Simulation summary

Y₂Ir₂In (Immm) was studied in HISS, where its theoretical E_g equals 0.0 eV. RuIr₇ (Fm3̄m) was studied in BEEF-vdW, where its Hill-averaged Poisson ratio equals 0.229, its polycrystalline longitudinal sound velocity equals 5.447 km s⁻¹, its v_t (polycrystal) equals 3.230 km s⁻¹ and its Debye temperature Θ_D from the average sound velocity equals 436.5 K. Within CHGNet 0.3.0 (machine-learned potential), Sr₂Bi₂O₇ (Imma) (-1.6% uniaxial strain along [001]) (remark: without LO-TO splitting) is found to have an ω_max(Γ) of 576 cm^-1. Within HSEsol+SOC, Ge4S3SeTe4 (P3m1) is found to have a theoretical E_g of 0.0 eV. Within PBEsol, Cs₂NaAlBr₅F (I4mm) is found to have a bulk elastic modulus of 20 GPa. Within HSE06, Ti₂Cr₃Mo (R3̄m) is found to have a bulk elastic modulus of 221 GPa. LaCuAl2Ga (I4mm) (+3% biaxial strain in the (001) plane) was studied in MACE-MPA-0 (machine-learned potential), where its average volume per atom equals 20 A^3/atom. Within PBEsol, Cd₂HgZnSe₄ (Cm) (+1.6% biaxial strain in the (001) plane, other dimensions held) is found to have a lowest Γ-point phonon frequency excluding acoustic modes (imaginary reported as negative) of 28.09 cm^-1. BaPb₂SrO₄ (Cmmm) was studied in mBJ, where its theoretical E_g equals 1.2 eV. Within LDA, CoNi₅ (P6̄2m) (on the lattice of CoPd5) is found to have a net spin moment of 0.9 Bohr magnetons per atom. Sr₂Pt₂InSi (P4mm) was studied in HSEsol+SOC, where its average volume per atom equals 25 A^3/atom. gamma-germanium nitride (+3% uniaxial strain along [111]) was studied in r2SCAN, where its average volume per atom equals 10 A^3/atom. NiPt₃Al₈ (Pm3̄m) was studied in PET-OMat-S (machine-learned potential), where its lowest Γ-point phonon frequency excluding acoustic modes (imaginary reported as negative) equals 94.81 cm^-1. AuAlSe₂ (P4₂/m) was studied in vdW-DF2, where its Debye temperature Θ_D from the average sound velocity equals 114.7 K. Within vdW-DF2, KNaPbHgCl₆ (R3) (remark: doubtful) is found to have an electron effective mass m* of 0.99 m0. MgTaSb (P4/nmm) was studied in PET-OMAD-S (machine-learned potential), where its ΔE_f equals -0.2 eV atom⁻¹. Within r2SCAN, Ba₂V₃O₉ (P2₁) (-0.5% biaxial strain in the (001) plane) is found to have an average volume per atom of 15 A^3/atom. As measured, unstrained Ba2V3O9 (P21) has a volume of 14.70 Å³/atom (diffraction). YScInN3 (Imm2) was studied in PBEsol (remark: without LO-TO splitting), where its ω_max(Γ) equals 531 cm^-1. ZrZnGa₂ (P4/mmm) (at 1.5 GPa) was studied in HSE06, where its lowest Γ-point phonon frequency excluding acoustic modes (imaginary reported as negative) equals 130.4 cm^-1. Within SOGGA, AgCuC₂ (C2/m) is found to have an average volume per atom of 11 A^3/atom. Rb₂HgSiSe₄ (I4̄2m) was studied in r2SCAN (remark: doubtful), where its electron effective mass m* equals 0.36 m0. Y₂ScCu₂AgO₆ (C2) was studied in B1WC (remark: doubtful: it includes the strain energy of another functional's geometry), where its ΔH_mix relative to Y₂ScCu₃O₆ (C2/m) and Y₂ScAg₃O₆ (C2/m) equals 13.00 meV per atom. Within PBEsol, Mg₂ZnC₃N₆ (C2/m) (at 8 GPa) is found to have a static k value of 10. Within HSE06, MgPb₂SnTe₄ (C2/m) (at 3 GPa) is found to have a theoretical lowest direct bandgap of 0.921 eV.